Simulation summary

- InAl2PAs2 (010) surface (space group Cm, no. 8), 6.1 Å film: SevenNet-0+D3(BJ) (machine-learned potential) specific surface energy 0.84 J/m2
- Na4TiP2O9 (space group Cmme, no. 67), substitutional Cd on the Na site (site 1 of 3), 1 in 8: DFT (PBEsol) unit-cell edge length a 7.052 Å, cell parameter along the b axis 15.59 Å, unit-cell parameter c 7.548 Å, average of the 4 shortest interatomic distances from the doping site 2.308 Å, change in cell volume per atom -0.120 %
- Zr2TaC (space group P63/mmc, no. 194), substitutional O on the C site, 25% O: TPSS N(E) within ~0.4 eV of E_F 0.818 states/eV per atom
- Si3CGe2 (space group P3m1, no. 156): GFN1-xTB (tight binding) N(E) within ~0.4 eV of E_F 0.104 states/eV per atom
- MoTaO4 (space group P-421m, no. 113): DFT-LDA N(E) within ~0.4 eV of E_F 0.411 states/eV per atom
- alpha-PbO2-type GeO2 (space group Pbcn), (100) surface, 8.6 Å film: DFT (PBE) electron affinity χ 6.42 eV
- PdTe2 (space group Pa-3, no. 205): rev-vdW-DF2 unit-cell edge length a 6.650 Å
- berlinite AlPO4: revPBE+D3(BJ) effective mass of electrons 0.54 m_0
- cubic BaTiO3: DFT (PBEsol) cell volume per atom 12.6 Å³ per atom; vs expt.: volume 13.14 Å³/atom (298 K, diffraction)
- GaAl4As5 (space group Imm2, no. 44): DFT (PBEsol) unit-cell edge length a 4.025 Å, cell parameter along the b axis 20.10 Å, unit-cell parameter c 5.680 Å, density 3.990 g/cm³, average nearest-neighbour interatomic distance 2.461 Å, shortest interatomic distance d_min 2.459 Å
- Ge5Si7 (space group Cm, no. 8): PBE+rVV10L (remark: doubtful: it includes the strain energy of another functional's geometry) formation energy per atom 0.02 eV per atom
- InLiO (space group P4/mmm), N substituting for O, 1 in 8: DFT (PBE) N(E) within ~0.4 eV of E_F 0.226 states/eV per atom
- In4Sb3As (space group P-43m, no. 215): DFT (PBE) density 5.371 g/cm³, average nearest-neighbour interatomic distance 2.779 Å, unit-cell edge length a 6.527 Å, avg. distance from Sb to its 4 NNs 2.860 Å, avg. distance from As to its 4 NNs 2.731 Å
- CdHgS2 (100) surface (space group Pmn21, no. 31), 4.2 Å film: DFT (PBEsol) average nearest-neighbour interatomic distance 2.442 Å, geometric slab thickness excluding atomic radii 2.485 Å, shortest interatomic distance d_min 2.437 Å
- Fe2SSe (space group P4mm, no. 99), two-dimensional crystal, 1 layer: DFT (PBE) N(E) within ~0.2 eV of E_F 0.621 states/eV per atom
- MnP-type WP (100) surface, 8.5 Å film: DFT-LDA specific surface energy 2.65 J/m2
- InNbSe2Te2 (space group P2/m, no. 10): DFT-LDA bulk elastic modulus 48 GPa
- MgCd2Zn3O6 (100) surface (space group C2, no. 5), 15.2 Å film: DFT (PBE) specific surface energy 0.78 J/m2
- Rh (space group Fm-3m), (110) surface, 5.3 Å film: DFT (PBE) E_vac − E_F 4.43 eV; vs expt.: work function 4.8 eV ((110) face)
- fcc Cu (111) surface, 16.5 Å film: MACE-MPA-0 (machine-learned potential) specific surface energy 1.23 J/m2; vs expt.: Cu (Fm-3m): mean surface energy 1.75 J/m² (in ultra high vacuum or helium)
- TaNb3Co8 (space group R3m, no. 160): DFT (PBEsol) unit-cell edge length a 4.699 Å, unit-cell parameter c 23.01 Å
- GaAl5As2P4 (space group Cm, no. 8): DFT (PBE) formation energy per atom -0.27 eV per atom
- Ge2PBr, substitutional I on the Br site in a sheet, 1 in 8: DFT (r2SCAN) (remark: doubtful) ionization potential (IP) 5.61 eV
- Ni3Al5 (space group C2/m, no. 12): MACE-MPA-0 (machine-learned potential) Hill-averaged shear modulus G_H 57.21 GPa, Young's modulus (Voigt–Reuss–Hill average) 149.8 GPa, Poisson's ratio (Voigt–Reuss–Hill average) 0.309
- TaWMo (space group Fmm2), (100) surface, 6.4 Å film: DFT (PBE) N(E) within ~0.2 eV of E_F 1.319 states/eV per atom
- B20 MnSi (space group P213): AM05 (remark: doubtful: it includes the strain energy of another functional's geometry) formation energy per atom -0.60 eV per atom; vs expt.: formation enthalpy -14.48 kcal/mol, or -0.314 eV/atom (298 K)
- TiNiSi4 (space group R-3m), Al substituting for Si (7-fold site), 1 in 16: DFT (PBEsol) unit-cell edge length a 3.651 Å, unit-cell parameter c 22.73 Å, average of the 7 shortest interatomic distances from the doping site 2.535 Å, change in cell volume per atom 0.859 %
- Ge2Si2N4SO (space group Cm, no. 8): PBEsol+D3 (remark: doubtful: it includes the strain energy of another functional's geometry) formation energy per atom -1.07 eV per atom
- MgCd2ZnTeSe3 (space group P1, no. 1): MACE-MPA-0 (machine-learned potential) cell volume per atom 29.2 Å³ per atom
- cubic CsO4Cl (110) surface, 11.4 Å film: DFT (PBE) (remark: doubtful: the cells may differ in a second way, such as a distortion that only some of them made, so their differences needn't come from the stated change) specific surface energy 0.11 J/m2
- Hf3CN2 (space group P-3m1), neutral Hf vacancy (next to 6 N), 24-atom cell: DFT (PBEsol) N(E) within ~0.4 eV of E_F 0.166 states/eV per atom
- Ta3Mn3Sn2 (space group P-6m2, no. 187): PET-OMat-S (machine-learned potential) formation energy per atom 0.09 eV per atom